Q: What does optB86b-vdW give for Co₂P [#225] (lattice parameters set to Ir₂P values) (remark: without LO-TO splitting)?
A: The top zone-centre optical mode is 230 cm^-1.

Task: estimate the GFN1-xTB (tight binding) result for As₃Ga₅InP₃ [#6] (remark: without LO-TO splitting).
Answer: top zone-centre optical mode 344 cm^-1

Task: estimate the MACE-MPA-0 (machine-learned potential) result for B₃In₄N₈Y [#156] (remark: without LO-TO splitting).
Answer: top zone-centre optical mode 1076 cm^-1

Q: What does PBEsol give for CaMgS₂ [#166] (remark: without LO-TO splitting)?
A: The top zone-centre optical mode is 313 cm^-1.

Q: What does PBE give for AgCuS [#63] (-2.4% isotropic strain within the (010) plane) (remark: without LO-TO splitting)?
A: The top zone-centre optical mode is 301 cm^-1.

Q: What does PET-OMat-S+D3(BJ) (machine-learned potential) give for beta-Sn3N4 [P63/m] (remark: without LO-TO splitting)?
A: The top zone-centre optical mode is 755 cm^-1.

Task: estimate the r²SCAN result for GaP [#186] (lattice parameters set to GaAs values) (remark: without LO-TO splitting).
Answer: top zone-centre optical mode 328 cm^-1
When unstrained GaP (F-43m) is measured, the highest zone-centre phonon is 366 cm⁻¹ (300 K, infrared reflectivity).

Q: What does PBE give for Au₂Cd₃Ni₃ [#47] (+1.6% isotropic strain within the (001) plane) (remark: without LO-TO splitting)?
A: The top zone-centre optical mode is 184 cm^-1.

Task: estimate the PBEsol result for wurtzite CSi ((11-20)-plane biaxial strain: +2%, cell clamped out of plane) (remark: without LO-TO splitting).
Answer: top zone-centre optical mode 782 cm^-1
As measured, unstrained CSi (3-layer polytype, F-43m) has a highest zone-centre phonon of 795 cm⁻¹ (Raman).

Task: estimate the PBEsol result for CdHgSSe [#160] (under uniaxial strain of -0.5% in the [0001] direction) (remark: without LO-TO splitting).
Answer: top zone-centre optical mode 259 cm^-1

Q: What does PBE give for Ca2FeH6 [Fm-3m] (remark: without LO-TO splitting)?
A: The top zone-centre optical mode is 1714 cm^-1.

Task: estimate the PBE result for w-BN [P63mc] (remark: without LO-TO splitting).
Answer: top zone-centre optical mode 1111 cm^-1
When BN (hexagonal, AA' stacking, P63/mmc) is measured, the highest zone-centre phonon is 1367 cm⁻¹ (infrared spectroscopy).